First-principles data

Task: estimate the r2SCAN with independent particles and HSE06's gap result for ordered GaSe0.5S0.5 (P3m1).
Answer: spread of the absorption onset energy E_onset between polarisations 0.01 eV, ε∞ (IPA) 6.88, theoretical maximum solar cell efficiency for a film 500 nm thick 7.3 % and abs. coeff. (589 nm) 0.00 per μm
Experimentally, GaSe0.5S0.5 (alloy, P63/mmc) has an electronic permittivity of 6.21 (single-oscillator fit of optical refractive index).

Q: What does r2SCAN with independent particles and HSE06's gap give for Cs3AlO3 (P2_1/c) (gap: HSE06, wavelength: 589, thickness: 500)?
A: The spread of the absorption onset energy E_onset between polarisations is 0.40 eV, the abs. coeff. (589 nm) is 0.00 per μm, the theoretical maximum solar cell efficiency for a film 500 nm thick is 0.0 %, the ε∞ (IPA) is 3.08 and the Abbe's number is 31.5.

Q: What does r2SCAN with independent particles and HSE06's gap give for barite-type BaCrO4 (gap: HSE06, wavelength: 589, thickness: 500)?
A: The spread of the absorption onset energy E_onset between polarisations is 0.07 eV, the abs. coeff. (589 nm) is 0.00 per μm, the theoretical maximum solar cell efficiency for a film 500 nm thick is 0.0 %, the ε∞ (IPA) is 4.09 and the Abbe's number is 20.6.

Q: What does r2SCAN with independent particles and r2SCANh's gap give for In2GeTe (I-42d) (gap: own, wavelength: 589, thickness: 500)?
A: The spread of the absorption onset energy E_onset between polarisations is 0.10 eV, the abs. coeff. (589 nm) is 18.87 per μm, the theoretical maximum solar cell efficiency for a film 500 nm thick is 17.8 % and the ε∞ (IPA) is 12.46.

Task: estimate the r2SCAN+U with independent particles and HSE06's gap result for V3MoO6 (R3) (gap: HSE06, wavelength: 589, thickness: 50).
Answer: spread of the absorption onset energy E_onset between polarisations 0.27 eV, abs. coeff. (589 nm) 0.90 per μm, theoretical maximum solar cell efficiency for a film 50 nm thick 8.8 % and ε∞ (IPA) 5.93

Q: What does r2SCAN with independent particles and G0W0's gap give for Ca4Mg3H14 (P-62m) (gap: G0W0, wavelength: 589, thickness: 500)?
A: The spread of the absorption onset energy E_onset between polarisations is 0.22 eV, the abs. coeff. (589 nm) is 0.00 per μm, the theoretical maximum solar cell efficiency for a film 500 nm thick is 0.0 %, the ε∞ (IPA) is 3.39 and the Abbe's number is 30.4.

Task: estimate the r2SCAN with independent particles and HSE06's gap result for ordered Sb2Te1.5Se1.5 (Pmc2_1).
Answer: spread of the absorption onset energy E_onset between polarisations 0.07 eV, ε∞ (IPA) 21.21, theoretical maximum solar cell efficiency for a film 500 nm thick 22.4 % and abs. coeff. (589 nm) 53.43 per μm

Task: estimate the r2SCAN with independent particles and HSE06's gap result for Li2SrGeTe4 (I-42m) (gap: HSE06, wavelength: 589, thickness: 500).
Answer: spread of the absorption onset energy E_onset between polarisations 0.01 eV, abs. coeff. (589 nm) 1.14 per μm, theoretical maximum solar cell efficiency for a film 500 nm thick 8.8 % and ε∞ (IPA) 6.87

Q: What does r2SCAN with independent particles and HSE06's gap give for Aurivillius-phase PbBi2Nb2O9 (Cmc2_1) (gap: HSE06, wavelength: 248, thickness: 500)?
A: The spread of the absorption onset energy E_onset between polarisations is 0.42 eV, the abs. coeff. (248 nm) is 18.98 per μm, the theoretical maximum solar cell efficiency for a film 500 nm thick is 0.0 %, the ε∞ (IPA) is 5.32 and the Abbe's number is 23.4.

Task: estimate the r2SCAN with independent particles and HSE06's gap result for spinel ZnIn2O4 (Fd-3m) (gap: HSE06, wavelength: 532, thickness: 500).
Answer: spread of the absorption onset energy E_onset between polarisations 0.00 eV, abs. coeff. (532 nm) 0.00 per μm, theoretical maximum solar cell efficiency for a film 500 nm thick 1.9 %, ε∞ (IPA) 3.86 and Abbe's number 21.4

Q: What does r2SCAN with independent particles and G0W0's gap give for ordered Mg0.2Cd0.8Te (I-4)?
A: The spread of the absorption onset energy E_onset between polarisations is 0.00 eV, the ε∞ (IPA) is 6.30 and the abs. coeff. (589 nm) is 0.00 per μm.

Q: What does r2SCAN with independent particles and HSE06's gap give for orthorhombic Ba2In2O5?
A: The spread of the absorption onset energy E_onset between polarisations is 0.16 eV, the ε∞ (IPA) is 3.93, the theoretical maximum solar cell efficiency for a film 500 nm thick is 3.3 % and the abs. coeff. (589 nm) is 0.00 per μm.

Task: estimate the r2SCAN with independent particles and HSE06's gap result for Ba2MgGe2O7 (P-421m) (gap: HSE06, wavelength: 193, thickness: 500).
Answer: spread of the absorption onset energy E_onset between polarisations 0.24 eV, abs. coeff. (193 nm) 10.29 per μm, theoretical maximum solar cell efficiency for a film 500 nm thick 0.0 %, ε∞ (IPA) 2.92 and Abbe's number 50.2

Q: What does r2SCAN with independent particles and HSE06's gap give for chalcopyrite ZnGeP2 (I-42d)?
A: The spread of the absorption onset energy E_onset between polarisations is 0.09 eV and the ε∞ (IPA) is 9.91.
As measured, it has an electronic permittivity of 10.07 (chalcopyrite).

Q: What does r2SCAN with independent particles and HSE06's gap give for In3GaN4 (Cm)?
A: The spread of the absorption onset energy E_onset between polarisations is 0.10 eV and the ε∞ (IPA) is 6.67.

Q: What does r2SCAN with independent particles and HSE06's gap give for Sr3GeO (Pnma)?
A: The spread of the absorption onset energy E_onset between polarisations is 0.06 eV, the ε∞ (IPA) is 11.14, the theoretical maximum solar cell efficiency for a film 500 nm thick is 24.0 % and the abs. coeff. (589 nm) is 26.38 per μm.

Q: What does r2SCAN with independent particles and HSE06's gap give for Ag2HgO2 (P4_32_12) (gap: HSE06, wavelength: 1550, thickness: 500)?
A: The spread of the absorption onset energy E_onset between polarisations is 0.18 eV, the abs. coeff. (1550 nm) is 0.00 per μm, the theoretical maximum solar cell efficiency for a film 500 nm thick is 14.7 % and the ε∞ (IPA) is 6.57.

Q: What does r2SCAN with independent particles and HSE06's gap give for Ag2WO4 (Pnnm) (gap: HSE06, wavelength: 589, thickness: 500)?
A: The spread of the absorption onset energy E_onset between polarisations is 0.07 eV, the abs. coeff. (589 nm) is 0.00 per μm, the theoretical maximum solar cell efficiency for a film 500 nm thick is 0.5 %, the ε∞ (IPA) is 4.75 and the Abbe's number is 20.2.

Task: estimate the r2SCAN+U with independent particles and r2SCAN+U's gap result for Cu3Mo2O8(OH)2 (P-1).
Answer: spread of the absorption onset energy E_onset between polarisations 0.17 eV, ε∞ (IPA) 4.43, abs. coeff. (589 nm) 0.00 per μm and theoretical maximum solar cell efficiency for a film 50 nm thick 3.6 %

Task: estimate the r2SCAN with independent particles and r2SCANh's gap result for Cs2Ti5O11 (C2/m) (gap: own, wavelength: 589, thickness: 500).
Answer: spread of the absorption onset energy E_onset between polarisations 0.36 eV, abs. coeff. (589 nm) 0.00 per μm, theoretical maximum solar cell efficiency for a film 500 nm thick 0.0 %, ε∞ (IPA) 3.97 and Abbe's number 24.5

Q: What does r2SCAN with independent particles and HSE06's gap give for InSbS4 (P2/m) (gap: HSE06, wavelength: 589, thickness: 500)?
A: The spread of the absorption onset energy E_onset between polarisations is 0.28 eV, the abs. coeff. (589 nm) is 4.41 per μm, the theoretical maximum solar cell efficiency for a film 500 nm thick is 16.4 % and the ε∞ (IPA) is 6.81.

Task: estimate the r2SCAN with independent particles and G0W0's gap result for Mg2HgTe3 (Cc).
Answer: spread of the absorption onset energy E_onset between polarisations 0.04 eV, ε∞ (IPA) 6.09, theoretical maximum solar cell efficiency for a film 30 nm thick 4.3 % and abs. coeff. (589 nm) 0.00 per μm

Task: estimate the r2SCAN with independent particles and HSE06's gap result for TmMn2O5 (Pbam) (gap: HSE06, wavelength: 365, thickness: 500).
Answer: spread of the absorption onset energy E_onset between polarisations 0.14 eV, abs. coeff. (365 nm) 4.73 per μm, theoretical maximum solar cell efficiency for a film 500 nm thick 4.0 %, ε∞ (IPA) 5.23 and Abbe's number 14.8

Task: estimate the r2SCAN+rVV10 with independent particles and G0W0's gap result for ordered Cd0.5Zn0.5GeP2 (I-4) (gap: G0W0, wavelength: 589, thickness: 500).
Answer: spread of the absorption onset energy E_onset between polarisations 0.07 eV, abs. coeff. (589 nm) 1.74 per μm, theoretical maximum solar cell efficiency for a film 500 nm thick 20.2 % and ε∞ (IPA) 10.02

Q: What does r2SCAN with independent particles and HSE06's gap give for ZnAl2O4 spinel (Fd-3m) (gap: HSE06, wavelength: 589, thickness: 500)?
A: The spread of the absorption onset energy E_onset between polarisations is 0.00 eV, the abs. coeff. (589 nm) is 0.00 per μm, the theoretical maximum solar cell efficiency for a film 500 nm thick is 0.0 %, the ε∞ (IPA) is 3.00 and the Abbe's number is 72.5.

Task: estimate the r2SCAN with independent particles and HSE06's gap result for Y2Ti2O5S2 (I4/mmm).
Answer: spread of the absorption onset energy E_onset between polarisations 0.03 eV, ε∞ (IPA) 5.65, theoretical maximum solar cell efficiency for a film 500 nm thick 5.6 % and abs. coeff. (589 nm) 0.03 per μm

Q: What does r2SCAN with independent particles and G0W0's gap give for Ca3SbBO3 (P6_3/mmc) (gap: G0W0, wavelength: 589, thickness: 500)?
A: The spread of the absorption onset energy E_onset between polarisations is 0.01 eV, the abs. coeff. (589 nm) is 0.00 per μm, the theoretical maximum solar cell efficiency for a film 500 nm thick is 0.1 %, the ε∞ (IPA) is 4.66 and the Abbe's number is 13.0.

Q: What does r2SCAN with independent particles and HSE06's gap give for CuGaGeTe4 (I-4)?
A: The spread of the absorption onset energy E_onset between polarisations is 0.14 eV, the ε∞ (IPA) is 11.78, the theoretical maximum solar cell efficiency for a film 500 nm thick is 16.2 % and the abs. coeff. (589 nm) is 32.01 per μm.

Q: What does r2SCAN with independent particles and HSE06's gap give for ordered Sb2Se1.5S1.5 (Pmc2_1)?
A: The spread of the absorption onset energy E_onset between polarisations is 0.14 eV, the ε∞ (IPA) is 15.56, the theoretical maximum solar cell efficiency for a film 500 nm thick is 30.1 % and the abs. coeff. (589 nm) is 19.50 per μm.

Task: estimate the r2SCAN+rVV10 with independent particles and HSE06's gap result for ZnBeTe2 (P-4m2).
Answer: spread of the absorption onset energy E_onset between polarisations 0.22 eV, ε∞ (IPA) 7.19, theoretical maximum solar cell efficiency for a film 500 nm thick 3.8 % and abs. coeff. (589 nm) 0.00 per μm

Q: What does r2SCAN with independent particles and HSE06's gap give for SrCd2P2 (P-3m1)?
A: The spread of the absorption onset energy E_onset between polarisations is 0.09 eV and the ε∞ (IPA) is 9.43.

Task: estimate the r2SCAN with independent particles and HSE06's gap result for La3GaSe6 (Cmc2_1).
Answer: spread of the absorption onset energy E_onset between polarisations 0.08 eV, ε∞ (IPA) 6.53, theoretical maximum solar cell efficiency for a film 500 nm thick 8.1 % and abs. coeff. (589 nm) 0.00 per μm